First-principles data

Q: What does DD-RSH-CAM+SOC give for NaSb₃O₄Br₂ (space group No. 38)?
A: The calculated lowest direct band-gap energy E_dir is 3.890 eV.

Experimentally, unstrained Zr3GeO8 (I-42m) has a volume of 10.91 Å³/atom (diffraction).
Q: What does DFT-PBEsol give for Zr₃GeO₈ (space group No. 121) (under uniaxial strain of -1.6% in the [001] direction)?
A: The V/N is 10.7 Å^3/atom.

Task: estimate the DFT (r2SCAN) result for Fe5CoNi (space group Cm).
Answer: near-Fermi-level density of states (DOS, window half-width ≈ 0.2 eV) 0.626 states/eV per atom, spin polarization near the Fermi level -57.43 % and highest spin moment of any atom 2.893 Bohr magnetons

Task: estimate the r2SCAN+D3(BJ) result for WSTe (space group P63mc).
Answer: V/N 21.2 Å^3/atom

Q: What does PET-OMat-S (machine-learned potential) give for Ti₃Te₄ (space group No. 148)?
A: The formation enthalpy is -0.68 eV atom⁻¹.

Task: estimate the MGGAC result for H₂VO₃ (space group No. 15) (ferromagnetic order).
Answer: highest spin moment of any atom 1.084 Bohr magnetons

Task: estimate the PET-OMat-S+D3(BJ) (machine-learned potential) result for Hg4As3P5 (space group P1).
Answer: bulk modulus 53 GPa

Q: What does vdW-DF-C09 give for Co₂NiAl (space group No. 225)?
A: The magnetic moment per atom is 0.55 Bohr magnetons per atom.

When InS (orthorhombic, Pnnm) at ambient pressure is measured, the electron mass is 0.4 m_e.
Q: What does GLLB-SC give for InS (space group No. 194) (at 2 GPa)?
A: The me* is 0.18 m₀.

Q: What does PET-OMat-S (machine-learned potential) give for CoNiCu₃ (space group No. 44) (+5.4% shear deformation between [001] and [010])?
A: The E_strained − E_unstrained is 9.947 meV per atom and the shear stress component is 5.195 GPa.

Q: What does BEEF-vdW give for Fe₃Co₂Al₃ (space group No. 160) (at 9 GPa)?
A: The magnetic moment per atom is 0.42 Bohr magnetons per atom.

Task: estimate the DFT (r2SCAN) result for La2Pt3ZnSn4 (space group P-4m2) (+3% biaxial strain in the (001) plane, other dimensions held) (remark: doubtful).
Answer: E_strained − E_unstrained 25.52 meV per atom